DFT results

Y2Pt3Ge5 (Ibam); r²SCAN; ρ: 10.03 g/cc; energy relative to the most stable decomposition products: 34 meV/atom; cohesive energy (E_coh): 5.28 eV per atom; DOS at E_F: 0.28 per eV per atom
MAB phase manganese aluminum boride (Cmmm, no. 65); r²SCAN; max. atomic moment: 2.39 μB; volume magnetization μ_0M: 0.00 T; abs(P(E_F)): 0.00 %; FM stabilisation energy against the most favourable competing order: -126 meV per magnetic atom [measured: ordered moment 0.71 μB (for Mn, 1.6 K, neutron powder diffraction)]
LaHg2Bi (P4/mmm, no. 123); PBEsol; formation energy: -0.59 eV per atom
SbO(AsO4) (P212121, no. 19); HSEsol; formation energy: -1.36 eV per atom
Zn2PI (I-42d, no. 122); HSE06; atomic volume: 26.3 Å^3/atom
In2S3 (indium(III) sulfide) (R-3m, no. 166); HSE06+D3; formation energy: -0.69 eV per atom [measured: In2S3 (I41/amd): formation enthalpy -355.6 kJ/mol, or -0.7371 eV/atom (298 K)]
NaBaCe2(CO3)4F (P63/mmc); r2SCAN+U; bulk modulus B_0: 84 GPa
Cu2CdSnTe3Se (Cm, no. 8); r2SCAN+rVV10; aa component of the lattice thermal conductivity tensor at room temperature (BTE with r2SCAN force constants): 4.64 W/mK; lattice contribution to the thermal conductivity along b at room temperature (Boltzmann transport, r2SCAN meta-GGA): 4.60 W/mK; lattice thermal conductivity along [001] at room temperature obtained by solving the BTE with r2SCAN force constants: 4.13 W/mK; cutoff MFP giving half of the total lattice thermal conductivity at room temperature by the BTE with the r2SCAN meta-GGA: 114.2 nm; average lattice thermal conductivity κ_L at room temperature without isotope scattering (Boltzmann transport equation, r2SCAN): 4.42 W/mK; r2SCAN BTE 4ph share of heat-carrying phonon scattering at room temperature: 16.3 %
LuInO3 (Ibca), temperature: 300; Boltzmann equation in r2SCAN; r²SCAN-calculated mean κ_ph at room temperature: 10.4 W/mK; minimum principal component of κ_ph(300 K) from the BTE at the r²SCAN level: 9.72 W/mK; lattice thermal conductivity anisotropy ratio κ_max/κ_min at room temperature (BTE, r2SCAN): 1.13; average relative linewidth ⟨Γ/ω⟩ at room temperature from the r2SCAN phonon Boltzmann equation: 1.74 %; coherence fraction κ_C/(κ_P + κ_C) at room temperature from r2SCAN BTE calculations: 6.25 %
Ca2Pd2Pb (Fdd2); r²SCAN; theoretical band gap E_g: 0.00 eV
VSiO3 (C2/c, no. 15), (130) surface plane; r2SCAN+U; E_surf: 1.47 J/m2
ZrTaPt6 (P63/mmc, no. 194); G₀W₀@r2SCAN; τ_e at 2 eV (G₀W₀): 8.0 fs; G0W0 electron inelastic mean free path at 2 eV: 2.0 nm; G0W0 electron inelastic mean free path at 5 eV: 0.9 nm; G0W0 quasiparticle lifetime of holes 2 eV below the Fermi level: 12.9 fs; hole IMFP at 2 eV (G0W0): 3.9 nm
CsPbPS4 (Pnma, no. 62); r2SCAN+rVV10; net magnetization: 0.00 Bohr magnetons per atom
stannite Cu2ZnSiTe4 (I-42m, no. 121); r²SCAN; lattice thermal conductivity along the most conductive direction at room temperature (r2SCAN): 9.29 W/mK
Cu2Ga2Te3Se (C2, no. 5); r2SCAN+rVV10; theoretical band gap E_g: 0.66 eV
KCuZrS3 (Cmcm, no. 63); HSE06; theoretical minimum direct energy gap: 1.54 eV; ρ: 3.69 g/cc; energy relative to the most stable decomposition products: -64 meV/atom [measured: optical gap 1.4 eV (at an unstated temperature, by diffuse reflectance, on a powder)]
Ba2Cd6Ge3 (P-62m); r²SCAN; net magnetization: 0.00 Bohr magnetons per atom
MgAs2 (C2/m); r2SCAN+rVV10; formation energy: -0.11 eV per atom
GeSi2S6 (C2/c, no. 15); HSE06; atomic volume: 23.2 Å^3/atom
Sc2BiSb (R-3m, no. 166); r²SCAN; G: 38 GPa; E-modulus: 97 GPa
Cu2BeSiTe4 (I-42m, no. 121), (110) surface plane; r2SCAN+rVV10 (remark: may be polar); E_surf: 0.60 J/m2
KAuSe2 (P4/mbm); strained cells' levels (r2SCAN, without spin-orbit coupling); valence-band deformation potential: 1.1 eV
CoAs2O6 (P-31m), temperature: 300, grain: 50, mass of: As, mass: 50.9; Boltzmann equation in r2SCAN+U, with As's mass set to 50.9 (remark: without scattering by spins); b-axis κ_L at room temperature (r2SCAN+U, phonon BTE, one element's mass altered): 23.71 W/mK; c-axis lattice thermal conductivity at room temperature from the Boltzmann transport equation in r2SCAN+U with the atomic mass of one element modified: 12.30 W/mK; mean LTC at room temperature and 50 nm grain size from BTE calculations in r2SCAN with a Hubbard U correction after changing one element's atomic mass: 10.73 W/mK
Rb2Ag2Zn (R-3m); r²SCAN; atomic volume: 40.6 Å^3/atom